Computed values

ordered K0.5Na0.5H2N (Pm, #6), at 1.5 GPa / PW91 / me*: 0.42 m₀
Ba3W2O9 (R-3c), +2.25% shear strain between [1-100] and [0001] / GGA-PBEsol (remark: doubtful) / me*: 2.54 m₀
Y2PbZrO6 (yttrium lead zirconium oxide) (R32, #155) / GGA-PBEsol / me*: 0.94 m₀
Ag2Cu2OS (Cmm2) / GGA-PBE / me*: 0.59 m₀
Ag2AlBZrO6 (R3m, #160) / RPBE / me*: 0.38 m₀
ordered W0.5Mo0.5S1.5Se0.5 (P3m1, #156), +2.4% biaxial strain in the (0001) plane, other dimensions held / r2SCAN+D3(BJ) / me*: 0.40 m₀
ordered W0.5Mo0.5Te2 (P-6m2, #187) / r2SCAN+rVV10 / me*: 0.48 m₀
ordered ZnS0.5Se0.5 (P3m1, #156), +0.5% biaxial strain in the (0001) plane / GGA-PBE / me*: 0.13 m₀
HfPtS2Se2, 2D sheet / r2SCAN meta-GGA / me*: 0.39 m₀
KNaTiO3 (potassium sodium titanium oxide) (C2/c, #15) / GGA-PBEsol (remark: doubtful) / me*: 3.36 m₀
SnPb4SeTe4 (R3m, #160) / LAK (remark: doubtful) / me*: 0.19 m₀
Li2TiMoO6 (lithium titanium molybdenum oxide) (Pmm2, #25) / GGA-PBE (remark: doubtful) / me*: 0.67 m₀
zinc-blende GaAs, -1% biaxial strain in the (001) plane / GGA-PBEsol / me*: 0.03 m₀ [measured: unstrained GaAs (zinc blende, F-43m): electron mass = 0.067 m_e (literature value)]
KLaZr2O6 (potassium lanthanum zirconium oxide) (I-42m, #121) / GGA-PBEsol / me*: 3.17 m₀
Bi2ScFeO6 (R3) / GGA-PBE (remark: doubtful) / me*: 3.76 m₀
Sn3SiO8 (Immm), +2.25% biaxial strain in the (001) plane, other dimensions held / revPBE / me*: 0.19 m₀